First-principles data

HSEsol, of the electrons alone, at long wavelengths gives Li₂Zr₃Pt₂AuIn₃ (I4̄m2) an optical birefringence of 0.023 and an index of refraction of 4.075.
r²SCANh, of the electrons alone, at long wavelengths predicts that AcPSe₃ (P2₁/m) has an optical birefringence of 0.279 and an index of refraction of 2.700.
r²SCAN, of the electrons alone, at long wavelengths gives Y₂Ti₂O₇ (P1̄) an optical birefringence of 0.071 and an index of refraction of 2.202. In experiments on Y2Ti2O7 (Fd-3m), the refractive index is 2.34 (quoted bulk value).
r²SCANh, of the electrons alone, at long wavelengths gives rhombohedral perovskite BaCeO₃ an optical birefringence of 0.039 and an index of refraction of 2.137.
r²SCANh, of the electrons alone, at long wavelengths gives AlRe₃O₁₂ (R3) an optical birefringence of 0.018 and an index of refraction of 1.598.
r²SCANh, of the electrons alone, at long wavelengths predicts that beta-SrCN₂ has an optical birefringence of 0.400 and an index of refraction of 1.718.
r²SCANh, of the electrons alone, at long wavelengths predicts that SrZrSeS2 (Pnma) has an optical birefringence of 0.192 and an index of refraction of 2.806.
HSE06+D3, of the electrons alone, at long wavelengths gives TiS₂ (P6₃/mmc) an optical birefringence of 0.426 and an index of refraction of 3.064. Experimentally, TiS2 (P-3m1) has a refractive index of 3.79 (at 589 nm, only one index listed).
HSE06, of the electrons alone, at long wavelengths predicts that Ti₂PoO₆ (P1̄) has an optical birefringence of 0.100 and an index of refraction of 2.352.
r²SCAN, of the electrons alone, at long wavelengths predicts that ScAl₁₄N₁₅ (Cmc2₁) has an optical birefringence of 0.047 and an index of refraction of 2.091.
r²SCAN+U, of the electrons alone, at long wavelengths gives TiWO₅ (I4) an optical birefringence of 0.036 and an index of refraction of 2.279.
r²SCAN, of the electrons alone, at long wavelengths gives BSO₄F (P3) an optical birefringence of 0.094 and an index of refraction of 1.464.
r²SCAN, of the electrons alone, at long wavelengths gives NaLiZnTe₂ (P3m1) an optical birefringence of 0.156 and an index of refraction of 2.453.
r²SCAN, of the electrons alone, at long wavelengths gives RbLuF₄ (Pmma) an optical birefringence of 0.005 and an index of refraction of 1.446.
r²SCANh, of the electrons alone, at long wavelengths predicts that Hf₂(CN₂)F₆ (P4₂/mcm) has an optical birefringence of 0.491 and an index of refraction of 1.647.
HSE06, on the structure from r²SCAN+U, of the electrons alone, at long wavelengths predicts that inverse trirutile V₂WO₆ has an optical birefringence of 0.017 and an index of refraction of 2.478.
HSE06, of the electrons alone, at long wavelengths gives Sc(C₂H₃O₂)(OCN)F (P1) an optical birefringence of 0.163 and an index of refraction of 1.490.
r²SCANh, of the electrons alone, at long wavelengths predicts that K₂CdSnTeSeS₂ (P1) has an optical birefringence of 0.359 and an index of refraction of 2.223.
PBE0, of the electrons alone, at long wavelengths gives RbTlEr4Ta2W4O24 (P2) an optical birefringence of 0.083 and an index of refraction of 1.986.
r²SCAN, of the electrons alone, at long wavelengths gives BiGaO₃ (Pmc2₁) an optical birefringence of 0.194 and an index of refraction of 2.270.
HSE06, of the electrons alone, at long wavelengths gives anatase TiO₂ (I4₁/amd) an optical birefringence of 0.060 and an index of refraction of 2.300. In the lab, it shows a size of the birefringence of 0.07 (anatase, single crystal, at 589 nm) and a refractive index of 2.6 (anatase, at 589 nm, natural mineral).
r²SCANh, of the electrons alone, at long wavelengths gives BaTa₂O₆ (P3̄1m) an optical birefringence of 0.222 and an index of refraction of 1.887.
r²SCAN, of the electrons alone, at long wavelengths gives ordered ScTa₀.₁Nb₀.₉O₄ (P2) an optical birefringence of 0.123 and an index of refraction of 2.224.
r²SCANh, of the electrons alone, at long wavelengths predicts that ordered Ga₀.₅Al₀.₅Sb₀.₇₅As₀.₂₅ (P4̄m2) has an optical birefringence of 0.017 and an index of refraction of 3.333.